Calculated properties

tetragonal Rh$_{4}$VMg$_{3}$ (space group P4/mmm) / PBEsol+SOC / calculated VBM–CBM gap: 0.00 eV
triclinic Cu$_{3}$Na$_{3}$P$_{2}$Se$_{8}$ (space group P1) / r²SCAN / calculated VBM–CBM gap: 1.25 eV
monoclinic VHf$_{2}$Te$_{6}$ (space group C2/m), 2D sheet, 2L / HSE06+D3(BJ) / calculated VBM–CBM gap: 0.00 eV
D019 Fe3Ga (space group P63/mmc) / HSE / calculated VBM–CBM gap: 0.00 eV
monoclinic HgPb$_{5}$Te$_{6}$ (space group C2/m) / r²SCAN / calculated VBM–CBM gap: 0.00 eV
monoclinic HgRbSbSe$_{3}$(001) surface (space group P2$_{1}$/c), d$_{slab}$ = 8.4 Å / HISS / calculated VBM–CBM gap: 2.56 eV [expt.: bulk HgRbSbSe3 (P21/c): optical gap 1.7 eV (roughly, at an unstated temperature, by diffuse reflectance)]
tetragonal IrHfCa(100) surface (space group P4/nmm), d$_{slab}$ = 4.5 Å / TM / calculated VBM–CBM gap: 0.00 eV
trigonal InSiTe$_{3}$ (space group P-31m) / PBEsol+D3 / calculated VBM–CBM gap: 0.37 eV
rhombohedral Ni$_{2}$CoRu(11-20) surface (space group R-3m), d$_{slab}$ = 7.6 Å / r²SCAN / calculated VBM–CBM gap: 0.00 eV
orthorhombic PtZrSi$_{2}$(001) surface (space group Cmcm), d$_{slab}$ = 5.9 Å / HISS / calculated VBM–CBM gap: 0.00 eV
KLiMnCl6 (space group P312) / r²SCAN / calculated VBM–CBM gap: 1.70 eV
SrMg2PtIn (space group I4mm), (100) surface, 6.6 Å film / HSE / calculated VBM–CBM gap: 0.00 eV
Co2PtNi2, (001) film, about 8 Å thick ({110} on the underlying tetragonal axes), with Mn for the outermost Co / HISS / calculated VBM–CBM gap: 0.00 eV
monoclinic YO$_{2}$(010) surface (space group C2/m), d$_{slab}$ = 9.3 Å / LAK / calculated VBM–CBM gap: 2.88 eV
orthorhombic lead disulfide(010) surface (space group Pnnm), d$_{slab}$ = 10.5 Å / HSE / calculated VBM–CBM gap: 1.41 eV
monoclinic Ta$_{6}$C$_{5}$ (space group C2/m) / GGA-PBEsol / calculated VBM–CBM gap: 0.00 eV
orthorhombic InAlGe$_{2}$O$_{7}$ (space group Imma) / RS-DDH / calculated VBM–CBM gap: 4.18 eV
orthorhombic PtCaSi (space group Pnma) / GGA-PBEsol / calculated VBM–CBM gap: 0.00 eV
BaAg4Sb2 (space group P42/mnm), (100) surface, 12.7 Å film / HISS / calculated VBM–CBM gap: 0.00 eV
monoclinic ordered In$_{0.25}$Al$_{0.625}$Ga$_{0.125}$Te$_{0.125}$Se$_{0.375}$S$_{0.5}$ (space group Cm) / HSE06+D3 / calculated VBM–CBM gap: 0.83 eV
tetragonal Sn$_{5}$GaMg$_{4}$(110) surface (space group P4/mmm), d$_{slab}$ = 7.1 Å / HSE / calculated VBM–CBM gap: 0.00 eV
monoclinic ordered W$_{0.5}$Mo$_{0.5}$S$_{0.5}$Te$_{1.5}$ (space group Pm) / GLLB-SC / calculated VBM–CBM gap: 1.21 eV
CaAl2Si2-type BaMg2As2 (space group P-3m1), (11-20) surface, 11.2 Å film / LDA / calculated VBM–CBM gap: 0.97 eV
AlTaSi, thin (0001)-oriented layer, approximately 11 Å thick, with In on the outermost Al sites / GGA-PBEsol / calculated VBM–CBM gap: 0.00 eV
ScNiP (space group Pnma), (001) surface, 14.0 Å film / HSE / calculated VBM–CBM gap: 0.00 eV
Co3Si (space group Cmcm) / HISS / calculated VBM–CBM gap: 0.00 eV [expt.: Co3Si (phase not stated): band gap 0 eV (metallic, no gap)]
hexagonal Co$_{6}$TiSi$_{6}$(10-11) surface (space group P6/mmm), d$_{slab}$ = 3.6 Å / HSE / calculated VBM–CBM gap: 0.00 eV
tetragonal MgCs$_{2}$I$_{4}$ (space group I4/mmm) / DSH / calculated VBM–CBM gap: 4.73 eV
orthorhombic ordered Cd$_{0.25}$Hg$_{0.75}$Te (space group Amm2) / r²SCAN (remark: doubtful: so small a gap may close between the k-points) / calculated VBM–CBM gap: 0.08 eV
hexagonal SnRh$_{2}$Ba(10-10) surface (space group P6$_{3}$/mmc), d$_{slab}$ = 7.9 Å / HSE / calculated VBM–CBM gap: 0.00 eV
alpha-quartz silicon(IV) oxide(0001) surface (space group P3$_{2}$21), d$_{slab}$ = 7.3 Å / LDA / calculated VBM–CBM gap: 3.82 eV [expt.: bulk SiO2 (α-quartz, P3121): band gap 8.9 eV]
ordered Hf$_{0.5}$Zr$_{0.5}$Ag, thin (110)-oriented layer, approximately 7 Å thick, with Lu on the outermost Zr sites / GGA-PBEsol / calculated VBM–CBM gap: 0.00 eV